First-principles data

Formula  Symmetry  System  Method  Remark  Result  lab value
HfTaO4  #123  -  PBEsol  -  cell volume per atom 10.4 Å^3/atom  -
PdSb2  Pa-3  (001) surface, 13.1 Å film  PBEsol  -  electron work function 4.50 eV  -
GeSb2Se4  #160  -  rev-vdW-DF2  -  lowest optical phonon frequency at Γ (imaginary shown as negative) 40.54 cm^-1  -
HfSnSi2O8  #119  -  SevenNet-0 (machine-learned potential)  -  bulk elastic modulus 202 GPa  -
HfSeTe  #187  Ta atom occupying a Hf lattice site (next to 6 Te), 12.5% Ta  rev-vdW-DF2  -  lattice parameter along the a axis 3.722 Å; lattice parameter c 13.50 Å; mean distance between the dopant and its 6 nearest neighbours 2.818 Å; relative variation of the volume per atom -1.399 %  -
CuSnO2  P4mm  Li substituting for Cu, 1 in 8  PBE+D3(BJ)  -  lattice parameter along the a axis 3.877 Å; lattice parameter c 3.919 Å; mean distance between the dopant and its 4 nearest neighbours 2.034 Å; relative variation of the volume per atom -2.118 %  -
Ge3Si3N8  #166  -  LDA  -  formation energy from the elements -0.95 eV per atom  -
CdZnSeTe  #160  neutral Se on the Te site, 28-atom cell, from the pure elements  PBEsol  -  formation energy E_f -0.37 eV  -
WMoSi4  Cmmm  neutral W vacancy, 36-atom cell, from the pure elements  MACE-MPA-0 (machine-learned potential)  -  formation energy E_f 2.95 eV  -
GaAlN2  #166  neutral N self-interstitial, 32-atom cell  r2SCAN  -  total magnetization of the cell 1 Bohr magnetons; largest on-site spin moment 0.199 Bohr magnetons  -
monoclinic strontium zinc tungstate  -  (010) surface plane, 11.4 Å film  PBEsol  -  calculated E_gap 2.03 eV  -
InAlN2  #156  O atom occupying a N lattice site (next to 1 Al and 3 In), under +1% of biaxial strain in the (0001) plane (on the ordered crystal's own axes), 12.5% O  PBEsol  -  calculated largest gap near EF 0.584 eV; calculated E_gap (HOMO-LUMO) 0.000 eV  Al0.5In0.5N (alloy, wurtzite, P63mc): optical gap 2.56 eV (film, sputtered on sapphire, degenerate n-type 10^20-10^21 cm-3, Burstein-Moss shifted)
Au3Cu  -  (111)-oriented film, about 9 Å thick, with Ni for the outermost Au  optB86b-vdW  -  spin polarization near the Fermi level -66.13 %; largest on-site spin moment 0.573 Bohr magnetons  -
ZrWS3Se  #156  Fe atom occupying a W lattice site, 1 in 4  MACE-MPA-0 (machine-learned potential)  doubtful: it includes the strain energy of another functional's geometry  substitutional energy 1.75 eV  -
WC-type tantalum nitride  -  C atom occupying a N lattice site, 1 in 18  r2SCAN+SOC  doubtful  electronic DOS in a window of about ±0.4 eV centered on the Fermi energy 0.128 states/eV per atom  -
Mn3In  #187  -  r2SCAN  -  calculated E_gap 0.00 eV  -
Ru2ZnSi  P4/mmm  -  PBEsol  -  electronic DOS in a window of about ±0.4 eV centered on the Fermi energy 0.760 states/eV per atom  -
Zr2GeSiO8  #82  neutral Zr monovacancy (site 1 of 2), 24-atom cell, from the pure elements  PBE  -  formation energy E_f 16.05 eV  -
HfZrS4  #12  2D sheet, 1 layer  optB88-vdW  -  IP 6.71 eV  -
BaSrRuSnO6  #82  -  MACE-MPA-0 (machine-learned potential)  -  maximum zone-centre vibrational frequency of the computational cell 649.2 cm^-1; Sr2RuSnO6–Ba2RuSnO6 mixing energy (I4/m endmembers as reference) 8.687 meV per atom  -
SiGeO4  #186  -  PBE  doubtful: it includes the strain energy of another functional's geometry  SiO2–GeO2 mixing energy (P63/mmc endmembers as reference) 5.424 meV per atom  -
In2GaSb3  #9  -  PBE  -  calculated E_gap 0.00 eV  -
IrPt  #59  (010) surface plane, 11.6 Å film  PBEsol  -  electronic DOS in a window of about ±0.2 eV centered on the Fermi energy 1.429 states/eV per atom  -
WMoS2Se2  Cm  sheet, 1 layer  r2SCAN  -  IP 5.68 eV  -
HfTiC  #160  (11-20) surface plane, 6.3 Å film  PET-OMAD-S (machine-learned potential)  -  surface energy 2.67 J m-2  -
Ge2STe  #8  -  PBE  -  lattice parameter along the a axis 7.470 Å; cell length b 4.031 Å; lattice parameter c 6.892 Å; theoretical density 5.154 g/cm^3; average nearest-neighbour interatomic distance 2.601 Å; β (conventional cell) 108.8 °  -
W3MoS6Se2  #8  2D sheet, 2 layers  PBE+D3(BJ)  -  reciprocal of the direction-averaged inverse hole effective mass 0.972 mₑ  -
2H-molybdenum ditelluride  -  2D sheet, 2 layers  rev-vdW-DF2  -  electron affinity (EA) 4.07 eV  MoTe2 (P63/mmc): electron affinity 4.14 eV (film, 5.6 nm, UPS valence edge combined with the Tauc gap)
Mo4S4SeTe3  #156  -  PBE+D3(BJ)  -  electronic DOS in a window of about ±0.4 eV centered on the Fermi energy 0.082 states/eV per atom  -
HfZrSeS5  #6  2D sheet, 1 layer  LDA  -  electron affinity (EA) 5.07 eV  -
Si2CGe  Pmn21  (100) surface, 6.7 Å film  PBE  -  electron affinity (EA) 4.61 eV  -
tungsten diarsenide  #12  (100) surface plane, 8.0 Å film  PET-OMat-S (machine-learned potential)  -  surface energy 1.12 J m-2  -